Calculated properties

| crystal | symmetry | case | theory | remark | result | observed |
|---|---|---|---|---|---|---|
| rhombohedral Pb6ZnSTe6 | R3m | - | WC | - | theoretical smallest valence-to-conduction band gap at the same k-point 0.808 eV | - |
| NaTaO3 | Fd-3m | - | DFT-LDA | - | theoretical smallest valence-to-conduction band gap at the same k-point 2.917 eV | NaTaO3 (orthorhombic, Pnma): band gap 4.1 eV (direct) |
| monoclinic CH7N7O4 | Pc | at 4.5 GPa | rVV10 | - | theoretical smallest valence-to-conduction band gap at the same k-point 1.686 eV | - |
| monoclinic Bi3SbS3 | P21/m | - | DFT-LDA | - | theoretical smallest valence-to-conduction band gap at the same k-point 0.649 eV | - |
| monoclinic ordered Y2Hf1.5Zr1.5O9 | Cm | at 2.5 GPa | DD-r2SCANH | - | theoretical smallest valence-to-conduction band gap at the same k-point 5.332 eV | - |
| monoclinic C14H18Au2Cl4N2 | C2/m | +1.5% biaxial strain in the (001) plane, other dimensions held | DD-RSH-CAM | - | theoretical smallest valence-to-conduction band gap at the same k-point 4.247 eV | - |
| Al2SSeTe | Cm | - | evGW0@r2SCAN | - | theoretical smallest valence-to-conduction band gap at the same k-point 2.715 eV | - |
| beta-CuCNS | R3m | -1.6% uniaxial strain along [11-20] | WC | - | theoretical smallest valence-to-conduction band gap at the same k-point 2.294 eV | CuCNS (rhombohedral beta-CuCNS, R3m): smallest direct gap 3.84 eV (film, UV-vis absorption) |
| zircon-type ScVO4 | - | +1.5% biaxial strain in the (110) plane | TASK | - | theoretical smallest valence-to-conduction band gap at the same k-point 3.464 eV | unstrained ScVO4 (I41/amd): optical gap 3.49 eV (77 K, lowest band of the luminescence excitation spectrum) |
| monoclinic ordered ZnSe0.2Te0.8 | Cm | +3% uniaxial strain along [001] | evGW0@r2SCAN | - | theoretical smallest valence-to-conduction band gap at the same k-point 2.256 eV | - |
| Na2Bi2O2SSe | P4mm | - | HSE06+D3 | - | theoretical smallest valence-to-conduction band gap at the same k-point 2.241 eV | - |
| monoclinic CdN6 | P21/c | on the lattice of ZnN6 | HSE06+D3(BJ) | - | theoretical smallest valence-to-conduction band gap at the same k-point 4.077 eV | - |
| trigonal ordered Si0.5Sn0.5 | P-3m1 | -2% uniaxial strain along [11-20] | PBE0 | doubtful | theoretical smallest valence-to-conduction band gap at the same k-point 1.527 eV | - |
| orthorhombic KCaClBr2 | Cmcm | - | PBE0 | - | theoretical smallest valence-to-conduction band gap at the same k-point 6.735 eV | - |
| CaBeNH | P3m1 | - | HSEsol | - | theoretical smallest valence-to-conduction band gap at the same k-point 3.591 eV; reciprocal of the direction-averaged inverse hole effective mass 0.436 m_e | - |
| BaZnO2 | P3121 | +2% uniaxial strain along [0001] | r2SCANh | - | theoretical smallest valence-to-conduction band gap at the same k-point 3.639 eV | - |
| AgInTe2 | I-42d | - | N12-SX | - | theoretical smallest valence-to-conduction band gap at the same k-point 0.886 eV | smallest direct gap 1.12 eV (300 K, absorption) |
| Zr27O49 | P3m1 | +1.6% biaxial strain in the (11-20) plane | HSE12 | - | theoretical smallest valence-to-conduction band gap at the same k-point 0.854 eV | - |
| triclinic Sn2HfGe3Se12 | P1 | - | HSE06 hybrid DFT | - | theoretical smallest valence-to-conduction band gap at the same k-point 2.145 eV | - |
| Pb7SnS6Se2 | P2/m | +3% biaxial strain in the (100) plane | PBE0 | - | theoretical smallest valence-to-conduction band gap at the same k-point 1.090 eV | - |
| PbMgAsO4F | C2/c | on the lattice of CaMgAsO4F | HSE06 hybrid DFT | - | theoretical smallest valence-to-conduction band gap at the same k-point 4.869 eV; reciprocal of the direction-averaged inverse hole effective mass 1.580 m_e | - |
| antifluorite Mg2C | - | -0.75% biaxial strain in the (001) plane | optB88-vdW | - | theoretical smallest valence-to-conduction band gap at the same k-point 1.700 eV | - |
| rhombohedral MgBe4SSe4 | R3m | +2% biaxial strain in the (10-10) plane | HSE06 hybrid DFT | - | theoretical smallest valence-to-conduction band gap at the same k-point 3.558 eV | - |
| Cs2AuCuTe2 | C2/m | - | HSE06 hybrid DFT | - | theoretical smallest valence-to-conduction band gap at the same k-point 2.472 eV | - |
| tetragonal ordered Sr0.5Ca0.5F2 | P4/mmm | -3% biaxial strain in the (001) plane | HSE06 hybrid DFT | - | theoretical smallest valence-to-conduction band gap at the same k-point 9.217 eV; reciprocal of the direction-averaged inverse hole effective mass 2.005 m_e; average in-plane stress (σ_xx + σ_yy)/2 (tensile > 0) -5.072 GPa | - |
| monoclinic AgAuSrO2 | C2/c | - | r2SCAN meta-GGA | - | theoretical smallest valence-to-conduction band gap at the same k-point 1.994 eV | - |
| Ba3In2O6 | I4/mmm | -2.4% biaxial strain in the (001) plane | HSE06 hybrid DFT | - | theoretical smallest valence-to-conduction band gap at the same k-point 3.160 eV; median optical transition energy E_med 9.700 eV | - |
| trigonal Mg4HfSiO8 | P3m1 | - | DD-r2SCANH | - | theoretical smallest valence-to-conduction band gap at the same k-point 7.712 eV; median optical transition energy E_med 14.28 eV | - |
| Ge4RuP4 | P1 | - | HSE06 hybrid DFT | - | theoretical smallest valence-to-conduction band gap at the same k-point 2.035 eV | - |
| triclinic C10H5ClF2P2OS | P-1 | - | PBE0-1/3 | - | theoretical smallest valence-to-conduction band gap at the same k-point 4.363 eV | - |
| LaTiNbO6 | P-31c | - | GGA-PBEsol | - | theoretical smallest valence-to-conduction band gap at the same k-point 3.496 eV | - |
| LiBaH3 | Pm-3m | - | HSE06@PBE | - | theoretical smallest valence-to-conduction band gap at the same k-point 3.614 eV | - |